Simulation summary

With PBE0, we obtain for LiAuCl2 (I-42d) (on the lattice of LiAgCl2) a calculated electronic band gap of 3.2 eV.
Calculations on K3H3BrCl2I3 (P1) with HSE06 yield a calculated electronic band gap of 5.0 eV.
With HSE12s, we obtain for intermetallic MoRuAu (I4mm) a calculated electronic band gap of 0.0 eV.
Calculations on silver bismuth oxide (AgBi3O6) (P2/m) with DD-RSH-CAM yield a calculated electronic band gap of 1.9 eV.
With DD-r2SCANH, we obtain for PbMg3SeTe3 (Pmm2) a calculated electronic band gap of 2.4 eV.
Calculations on barium nickel phosphide (BaNi2P2) (I4/mmm) (+1.2% biaxial strain in the (001) plane) with HSE12 yield a calculated electronic band gap of 0.0 eV. Experimentally, unstrained BaNi2P2 (I4/mmm) has a band gap of 0 eV (a metal, no gap).
With HISS+SOC, we obtain for RbCsAg3AuAs2 (Cm) (on the lattice of RbCsAg3AuP2) a calculated electronic band gap of 1.6 eV.
With HSE06, we obtain for Ruddlesden-Popper Ba2SnO4 (I4/mmm) (-0.8% biaxial strain in the (001) plane) a calculated electronic band gap of 4.4 eV.
Calculations on strontium zirconium oxide (Sr6ZrO8) (Fm-3m) (+1.5% uniaxial strain along [111]) with LDA yield a calculated electronic band gap of 3.6 eV.
Calculations on intermetallic V2MoCr (Fm-3m) (+1.5% uniaxial strain along [110], other dimensions held) with HSE06 yield a calculated electronic band gap of 0.0 eV.
With PBEsol, we obtain for intermetallic Ti3Pd5 (P4/mmm) a calculated electronic band gap of 0.0 eV.
Calculations on CaN2Cl2 (C2/m) (+2.4% biaxial strain in the (001) plane) with HSE06+D3 yield a calculated electronic band gap of 7.1 eV.
With HSE12, we obtain for ordered Cs0.5K0.5Br (R-3m) a calculated electronic band gap of 5.8 eV.
With HSE06, we obtain for intermetallic NbCuNi6 (Cmmm) (at 8 GPa) a calculated electronic band gap of 0.0 eV.
Calculations on LiThNSe (R-3m) with PBE0-1/3 yield a calculated electronic band gap of 4.1 eV.
With RS-DDH, we obtain for TeO3 (R-3c) (+1.5% uniaxial strain along [0001]) a calculated electronic band gap of 3.1 eV. As measured, unstrained TeO3 (VF3-type rhombohedral (phase I, beta-TeO3), R-3c) has a band gap of 3.25 eV (powder).
With MS1, we obtain for Al8NP7 (P-4m2) (at 6 GPa) a calculated electronic band gap of 1.3 eV.
With HSE06+D3, we obtain for vanadium niobium oxide (VNbO5) (P4/nmm) a calculated electronic band gap of 3.0 eV.
Calculations on indium aluminum nitride (In5AlN6) (P3m1) with M06 yield a calculated electronic band gap of 1.5 eV.
With HISS, we obtain for RbBiIn2I6 (R3) a calculated electronic band gap of 2.6 eV.
With LDA, we obtain for LaInGaSn (Pmmm) a calculated electronic band gap of 0.0 eV.
Calculations on YPd4Ag (F-43m) with optB86b-vdW yield a calculated electronic band gap of 0.0 eV.
With rSCAN, we obtain for yttrium silicide (Y2Si3) (Fdd2) (on the lattice of Sc2Si3) a calculated electronic band gap of 0.0 eV.
Calculations on cubic CdTe (+3% uniaxial strain along [001], other dimensions held) with RS-DDH yield a calculated electronic band gap of 1.1 eV. As measured, unstrained CdTe (β, F-43m) has a band gap of 1.44 eV (300 K).
Calculations on lithium barium strontium antimonide (Li2BaSrSb2) (P-3m1) with HSE06 yield a calculated electronic band gap of 1.2 eV.
Calculations on barium magnesium nitride (Ba3MgN) (Pm-3m) with HSE12+SOC yield a calculated electronic band gap of 0.0 eV.
With PBEsol+SOC, we obtain for rubidium gold bromide (Rb2AuBr) (Fm-3m) (on the lattice of Cs2AuBr) a calculated electronic band gap of 2.9 eV.
Calculations on Ag3Ga (P-6m2) with N12-SX yield a calculated electronic band gap of 0.0 eV.
With HSE06, we obtain for Nb5Ag (Cmmm) (+3% uniaxial strain along [100]) a calculated electronic band gap of 0.0 eV.
Calculations on intermetallic NbAuAl (P63/mmc) with HISS yield a calculated electronic band gap of 0.0 eV.
With HISS, we obtain for LuZnAsO (R-3m) a calculated electronic band gap of 1.4 eV.
Calculations on half-Heusler YPtSb with PBEsol0 yield a calculated electronic band gap of 1.6 eV. As measured, it has a band gap of 0.16 eV (high-temperature resistivity).